Calculated properties

compound	symmetry	system	functional	remark	computed bandgap energy [eV]	lab value
Fe2 Ga2 S5	P-3m1	uniaxial strain ∥ [11-20]: +2.4%	HSE06 hybrid DFT	not the ground state	1.57	-
rutile tin dioxide	-	-3.6% (100) biaxial strain	HSE06 hybrid DFT	-	3.45	unstrained SnO2 (rutile, P42/mnm): band gap 3.7 eV
ordered Mg0.5Cd0.25Zn0.25Te	R3m	-	mBJ	-	2.17	-
Li3Sb	Pm-3n	-	vdW-DF2	-	0.66	Li3Sb (α, Na3As type, P63/mmc): band gap 1.0 eV (thermal gap, approximate)
YSc2In2N5	Cm	+4.5% biaxial strain in the (001) plane	rMS-RPBEl	-	1.60	-
Au1 I4 Rb5	I4/mmm	+1.5% (001) biaxial strain	HSE06 hybrid DFT	-	3.53	-
Bi1 O3 Sc1	R-3	-	HSE06 hybrid DFT	-	3.42	-
ordered Al0.8Ga0.2	I4/m	-	HSE06 hybrid DFT	-	0.00	-
Cu2 Y3	Cmmm	-	r2SCAN meta-GGA	-	0.00	-
As1 Ga6 N5	P31m	-	r2SCAN0	-	3.07	-
B1 Ni1 Sc1 Zn2	P4/mmm	-	HSE06 hybrid DFT	-	0.00	-
ordered In0.5Ga0.5P0.25As0.75	P3m1	uniaxial strain ∥ [0001]: +1.2%	CAM-B3LYP	-	2.65	-
ZnTe	P6422	-	optB86b-vdW	-	0.35	ZnTe (sphalerite, F-43m): band gap 2.25 eV (at Γ)
ScAlN2	P-4m2	at 8 GPa	HSE06 hybrid DFT	-	3.26	-
Y2O3 (yttrium oxide)	C2/m	-	HSE06 hybrid DFT	-	5.80	Y2O3 (Ia-3): band gap 5.6 eV (approximate value)
Ti2N2Se	P-3m1	-	DFT (PBEsol)	-	0.00	-
Ge11 Si3	R3m	-	DFT (PBEsol)	-	0.33	-
Ga1 Ni1	Cmcm	using the NbGa cell parameters	DFT-LDA	-	0.00	-
ordered CuGaSe0.5Te1.5	C2	-1.2% (001) biaxial strain	r2SCAN meta-GGA	-	0.70	-
Al10 Nb1 W1	P312	-	r2SCAN meta-GGA	-	0.00	-
Ag1 Al1 Hg2 S1 Se3	Cm	-	r2SCAN meta-GGA	-	0.57	-
ZnHgWO4	Cc	-	N12-SX	-	2.88	-
Nb2WPt	Immm	-	r2SCAN meta-GGA	-	0.00	-
Ba2 Pd3	Immm	-	PBEsol+SOC	-	0.00	-
Mo1 Se4 V1	P-6m2	-	PBEsol+SOC	-	0.00	-
Na2Ga2O2SSe	Pm	+1% biaxial strain in the (001) plane	HSE06 hybrid DFT	-	3.53	-
Cd5 S6 Zn1	P3m1	-	GW (G₀W₀@r2SCAN)	-	2.18	-
InGaSb2	P-4m2	3 + 3 superlattice	HSE06 hybrid DFT	-	0.44	Ga0.5In0.5Sb (alloy, F-43m): band gap 0.43 eV
Cu1 Rh2 Sn1	P4/mmm	-	HSE06 hybrid DFT	-	0.00	-
Al1 Ca1 Ni1 Si2	I-4m2	using the CaPdAlSi2 cell parameters	HSE06 hybrid DFT	-	0.00	-
ordered EuHf0.5Zr0.5P2	P2/m	-	PBEsol+U	not the ground state	0.00	-
TiP-type zirconium monoarsenide	-	strained +5.4% in shear between [11-20] and [0001]	rSCAN	-	0.00	unstrained ZrAs (P63/mmc): band gap 0 eV (metallic, no gap)